Calculated properties

## antifluorite Mg₂Ge
r2SCAN+D4 results
aggregate shear modulus: 50.7 GPa
orientation-averaged Young's modulus: 117 GPa
isotropic Poisson's ratio: 0.158
C11: 126 GPa
C12: 22.4 GPa
C13: 22.4 GPa
experiment: shear modulus = 46.9 GPa (single crystal, isotropic average of measured single-crystal elastic constants), C11 = 117.9 GPa (sound velocities), C12 = 23 GPa (single crystal, 298 K, adiabatic)

## Tl₂O in R3̄m, rhombohedral
DFT-r2SCAN results
calculated Eg (direct): 1.03 eV

## CaB₆ in Pm3̄m, cubic
B3LYP results
calculated Eg: 0.93 eV
experiment: band gap = 1.15 eV (cubic hexaboride, single crystal, ARPES combined with RIXS and x-ray absorption)

## SrGa2O4 in P21/c
r2SCAN0 results
ε_inf: 2.91

## Ba₄Ge₃S₉Cl₂ in P6₃, hexagonal
r2SCANh results
a: 9.886 Å
lattice parameter c: 12.152 Å
experiment: a = 9.82, c = 12.054 Å (hexagonal)

## ZnTe in F-43m
DFT-HSE06 results
TD: 227 K
experiment: Debye temperature = 225 K (cubic, single crystal)

## CuFeS2 in I-42d
DFT-PBEsol results
formation energy: -0.37 eV/atom
experiment: formation enthalpy = -45.5 kcal/mol (298 K)

## D019 YAl3 in P63/mmc
LAK results
formation energy: -0.45 eV/atom
experiment: formation enthalpy = -186 kJ/mol (give or take 0.019, at 298 K, by high-temperature Calvet calorimetry)

## ErPt₂ Laves phase
HSE06+D3 results
formation energy: -1.24 eV/atom
experiment: formation enthalpy = -323.3 kJ/mol (powder, direct synthesis calorimetry)

## Na₂Ga₂GeS₆ in Fdd2, orthorhombic
r2SCAN-L results
formation energy: -0.93 eV/atom

## CsTa₃O₆(SeO₃)₂ in P3̄m1, trigonal
r2SCANh results
calculated Eg (direct): 4.03 eV

## MgZn2-type GdRu₂
revPBE results
spin moment of gadolinium: 7.00 μ_B
spin moment of ruthenium: 0.19 μ_B

## Tl4Nb2S11 in P-1
BEEF-vdW results
calculated Eg (direct): 1.37 eV

## honeycomb Li₂IrO₃
optB86b-vdW results
volume per atom: 9.1 Å³ per atom

## ScSI in Pmmn, orthorhombic
HSEsol results
calculated Eg (direct): 2.72 eV

## zincblende AgI
HSE06+D3 results
remark: of the electrons alone, at long wavelengths
n: 2.12
birefringence: 0.000
experiment: refractive index = 2.22 (sphalerite, at 589 nm); AgI (iodyrite, P63mc): size of the birefringence = 0.01 (single crystal, at 589 nm)

## C15 ZrZn₂ in Fd3̄m, cubic
DFT-PBEsol results
a: 7.284 Å
experiment: a = 7.394 Å (MgCu2 type (C15))

## Mn₃Al₂Si₃O₁₂ garnet
PBE+U results
bulk modulus B: 158 GPa
experiment: bulk modulus = 178.8 GPa (spessartite, garnet, single crystal, 298 K, adiabatic, 95 mol% spessartite)

## LiNb₃O₈ in P2₁/c, monoclinic
r2SCAN+D4 results
formation energy: -2.91 eV/atom

## Li₂BeF₄ in R3̄, rhombohedral
vdW-DF2 results
formation energy: -3.45 eV/atom
experiment: formation enthalpy = -2273 kJ/mol (298 K, Kubaschewski's thermochemical tables)

## scheelite-type CaMoO4 in I41/a
DFT-r2SCAN results
ε_inf: 3.75

## NbI₅ in P1̄, triclinic
DFT-PBEsol results
calculated Eg (direct): 0.75 eV

## Ba₂YGaTe₅ in Cmc2₁, orthorhombic
revTPSS results
formation energy: -1.39 eV/atom

## Na₂IrO₃ in C2/m, monoclinic
rVV10 results
remark: the same as without the splitting, since it is a metal in rVV10
maximum Gamma-point phonon wavenumber with the LO-TO correction: 511 1/cm